DFT results

Formula  Space group  Case  Method  Volume [A^3/atom]  lab value
CdCoO<sub>3</sub>  Pnma  -  r2SCAN  9.9  -
barium tungsten oxide (BaWO<sub>4</sub>)  I-4  -  PBE0  16.1  -
Cs<sub>2</sub>Cu<sub>2</sub>HfTe<sub>4</sub>  P4<sub>2</sub>/mcm  -  PBE  34.7  -
KCu3Te2  C2/m  -  r2SCAN  23.4  volume 23.66 Å³/atom (diffraction)
Hf<sub>3</sub>Zr<sub>3</sub>N  R3  -  r2SCAN  20.1  -
LiTi3As2Te2  R-3m  -  r2SCAN+rVV10  19.8  -
CoTl<sub>8</sub>O  P4/nmm  -  r2SCAN  26.8  -
Rb3P  P63/mmc  -  r2SCAN  40.5  -
Cu3Ni2S12  P2/m  -  r2SCAN+rVV10  16.6  -
W<sub>2</sub>Fe<sub>3</sub>Si  P6<sub>3</sub>/mmc  nonmagnetic calculation  r2SCAN  11.9  -
lutetium oxyselenide (Lu<sub>2</sub>O<sub>2</sub>Se)  P-3m1  -  PBE  16.6  -
thallium(I) orthovanadate (Tl<sub>3</sub>VO<sub>4</sub>)  I-43m  -  r2SCAN+rVV10  18.5  -
ZrAuCd  P-62m  nonmagnetic calculation  r2SCAN  20.0  -
La<sub>2</sub>Ni<sub>6</sub>Cu<sub>11</sub>  R-3m  -  r2SCAN  13.4  -
LiAuHfTe<sub>3</sub>  P2<sub>1</sub>/m  -  r2SCAN  28.1  -
Pb<sub>2</sub>YF<sub>7</sub>  C2/c  -  r2SCANh  14.1  -
NaC<sub>6</sub>  P6/mmm  -  r2SCAN+rVV10  10.4  -
HgHfF<sub>6</sub>  P-31c  -  HSE06  18.3  -
K<sub>2</sub>HgRuCl<sub>6</sub>  Fm-3m  -  r2SCAN+rVV10  26.3  -
CsSrCl3  Pnma  -  r2SCAN+rVV10  32.8  -
Li<sub>2</sub>VIO<sub>7</sub>  P-1  -  r2SCAN+U  10.8  -
ordered Sn<sub>0.5</sub>Ge<sub>0.5</sub>Te  R-3m  -  r2SCAN+rVV10  28.9  -
Si<sub>6</sub>C<sub>8</sub>N<sub>3</sub>F<sub>15</sub>  P3  -  r2SCAN+rVV10  12.3  -
BaSmIr  P-42<sub>1</sub>m  -  r2SCAN  31.0  -
Rb2LiMoCl6  P-3m1  -  r2SCAN+U+rVV10  25.5  -
Ba<sub>2</sub>InRuO<sub>6</sub>  Fm-3m  -  r2SCAN  13.9  Ba2InRuO6 (P-3m1): volume 14.34 Å³/atom (diffraction)
lutetium oxide fluoride (LuOF)  P4/nmm  -  r2SCAN  11.1  -
HfVMn<sub>2</sub>  Fm-3m  -  PBEsol  13.3  -
HoPd3Au3Hg  No. 166  -  vdW-DF3-opt2  17.5  -
CoAlVO<sub>5</sub>  C2/c  -  r2SCAN+U  11.2  -
LaCo<sub>4</sub>Cu  P-6m2  -  PBE  14.7  -
TlCrO<sub>2</sub>  R-3m  -  r2SCAN  13.2  -